{"compound": "ordered NiP0.5As0.5", "space_group": "P-6m2", "method": "PET-OMAD-S (machine-learned potential)", "remark": "without LO-TO splitting", "highest Γ-point phonon frequency [cm^-1]": 324}
{"compound": "rutile tin dioxide", "space_group": "P42/mnm", "system": "(110) in-plane biaxial strain of -1.2%", "experiment": "unstrained SnO2 (rutile (cassiterite), P42/mnm): highest zone-centre phonon 773 cm⁻¹ (Raman)", "method": "rigid-ion Morse (force field)", "remark": "without LO-TO splitting", "highest Γ-point phonon frequency [cm^-1]": 882}
{"compound": "CuNi4GaSe8", "space_group": "F-43m", "method": "MACE-MPA-0 (machine-learned potential)", "remark": "without LO-TO splitting", "highest Γ-point phonon frequency [cm^-1]": 235}
{"compound": "ZrSiO4 (zirconium silicate)", "space_group": "I41/amd", "experiment": "highest zone-centre phonon 1008 cm⁻¹ (zircon, tetragonal, Raman spectroscopy)", "method": "GGA-PBE", "remark": "without LO-TO splitting", "highest Γ-point phonon frequency [cm^-1]": 971}
{"compound": "ordered Sn0.5Ge0.25Si0.25", "space_group": "P3m1", "system": "(0001) in-plane biaxial strain of +1.5%", "method": "LDA", "remark": "without LO-TO splitting", "highest Γ-point phonon frequency [cm^-1]": 342}
{"compound": "SiC (silicon carbide)", "space_group": "P63/mmc", "system": "under 4 GPa", "experiment": "SiC (3-layer polytype, F-43m) at ambient pressure: highest zone-centre phonon 795 cm⁻¹ (Raman)", "method": "rev-vdW-DF2", "remark": "without LO-TO splitting", "highest Γ-point phonon frequency [cm^-1]": 1022}
{"compound": "Ge3HfTi2O9", "space_group": "P4mm", "method": "GGA-PBE", "remark": "without LO-TO splitting", "highest Γ-point phonon frequency [cm^-1]": 922}
{"compound": "Si2N2O", "space_group": "Cmc21", "method": "GGA-PBEsol", "remark": "without LO-TO splitting", "highest Γ-point phonon frequency [cm^-1]": 1059}
{"compound": "Ge5Si", "space_group": "Imm2", "system": "+1% biaxial strain parallel to (001), zero out-of-plane strain", "method": "GFN1-xTB (tight binding)", "remark": "without LO-TO splitting", "highest Γ-point phonon frequency [cm^-1]": 298}
{"compound": "PbSnS2", "space_group": "R-3m", "method": "GGA-PBE", "remark": "without LO-TO splitting", "highest Γ-point phonon frequency [cm^-1]": 221}
{"compound": "ordered Cd0.5Hg0.5S", "space_group": "P3m1", "method": "PET-OMAD-S (machine-learned potential)", "remark": "without LO-TO splitting", "highest Γ-point phonon frequency [cm^-1]": 289}
{"compound": "YScGaN3", "space_group": "P3m1", "system": "-3.6% biaxial strain in the (0001) plane, other dimensions held", "method": "GGA-PBEsol", "remark": "without LO-TO splitting", "highest Γ-point phonon frequency [cm^-1]": 670}